First-principles data

At the r2SCANh level, Sr2TiO4 (Pnma) shows a volume of 17 Å³ per atom. When Sr2TiO4 (I4/mmm) is measured, the volume is 13.58 Å³/atom (diffraction).
According to r2SCAN+rVV10, SrYb2F6 (P-6) has a volume of 13 Å³ per atom.
According to r2SCAN+rVV10, In(TeO3)F (P2_1/c) has a volume of 14 Å³ per atom. Experimentally, it has a volume of 14.35 Å³/atom (293 K, diffraction).
According to r²SCAN, Cs3TaSe4 (I-43m) (no spin) has a volume of 42 Å³ per atom.